{"compound": "Hg2Ca3SrGe2", "space_group": "P-4m2, no. 115", "method": "SCAN", "ΔE_mix vs. Fm-3m Sr2HgGe and Fm-3m Ca2HgGe [meV per atom]": 7.269}
{"compound": "Cu2MgSiTe3Se", "space_group": "Cm, no. 8", "method": "SevenNet-0 (machine-learned potential)", "volume per atom [A^3/atom]": 26.8}
{"compound": "Al3GaN2P2", "space_group": "Pm, no. 6", "system": "uniaxial [001] strain of +4.5%, laterally clamped", "method": "GW (G₀W₀@HSE06)", "calculated E_g (direct) [eV]": 1.954}
{"compound": "YSc2InN4", "space_group": "P4mm", "method": "PBEsol on HSE06 bands with spin–orbit coupling", "orientation-averaged electron mobility at 300 K [cm²/(V s)]": 213.4, "electron mobility in the ab plane at 300 K [cm²/(V s)]": 319.9, "electron mobility at 300 K averaged over directions in the strained plane [cm²/(V s)]": 319.9, "directionally averaged hole mobility at 300 K [cm²/(V s)]": 117.2, "hole mobility within the (001) plane at 300 K [cm²/(V s)]": 170.2, "average μ_h in the strain plane at 300 K [cm²/(V s)]": 170.2}
{"compound": "ScSO", "space_group": "Cmce, no. 64", "method": "r2SCAN+rVV10", "volume per atom [A^3/atom]": 13.9}
{"compound": "Hf2MoIn", "space_group": "Cmmm", "method": "DFT (LDA)", "density of states within about 0.4 eV of the Fermi energy [states/eV per atom]": 0.595}
{"compound": "Ni2YSi2", "space_group": "I4/mmm, no. 139", "method": "DFT (LDA)", "volume per atom [A^3/atom]": 14.1, "experiment": "volume 14.97 Å³/atom (diffraction)"}
{"compound": "AgGaTe2", "space_group": "I-42d", "system": "+3.6% shear strain between [100] and [001]", "method": "HLE16", "calculated E_g (direct) [eV]": 0.959, "experiment": "unstrained AgGaTe2 (chalcopyrite, I-42d): band gap 1.32 eV (298 K, direct)"}